1. GaAl3N4 in I-42m: r2SCAN meta-GGA mean atomic volume 10.7 Å3/atom
2. Ni$_3$Cr$_2$S$_6$ in R$\bar{3}$, #148: r2SCAN+rVV10 mean atomic volume 15.2 Å3/atom
3. CsBaCrF$_6$ in P3m1, #156: r2SCAN+U mean atomic volume 15.7 Å3/atom
4. NaF in Cmcm, #63: r2SCAN meta-GGA mean atomic volume 12.1 Å3/atom; vs observed: NaF (Fm-3m): volume = 12.49 Å³/atom (341 K, diffraction)
5. Be$_3$H$_4$F$_2$ in C2, #5: r2SCAN meta-GGA mean atomic volume 8.8 Å3/atom
6. Cs$_2$Rb$_2$Ni$_3$In$_5$ in P$\bar{3}$m1, #164: r2SCAN meta-GGA mean atomic volume 44.9 Å3/atom
7. Mg$_2$CrV$_2$O$_6$ in C2, #5: r2SCAN+rVV10 mean atomic volume 9.8 Å3/atom
8. Pb$_2$ZnWO$_6$ in C2, #5: r2SCANh mean atomic volume 13.8 Å3/atom
9. Ag$_4$GeS$_4$ in I$\bar{4}$, #82: GGA-PBE mean atomic volume 21.1 Å3/atom
10. Cs$_2$H$_{17}$ in Pmm2, #25: r2SCAN meta-GGA mean atomic volume 22.4 Å3/atom
11. TlInO$_2$ in R$\bar{3}$m, #166: r2SCAN meta-GGA mean atomic volume 15.5 Å3/atom
12. Cs$_2$K$_3$Cu$_7$P$_4$ in P3m1, #156: r2SCAN meta-GGA mean atomic volume 25.3 Å3/atom
13. KNaMgTe$_2$ in Ima2, #46: GGA-PBE mean atomic volume 35.5 Å3/atom
14. Cs6HgBiF2 in Fm-3m: r2SCAN meta-GGA mean atomic volume 42.2 Å3/atom
15. CaLa2GeO6 in P21/c: GGA-PBE mean atomic volume 13.5 Å3/atom
16. Lu$_4$O$_5$S in P2$_1$/m, #11: r2SCAN meta-GGA mean atomic volume 14.0 Å3/atom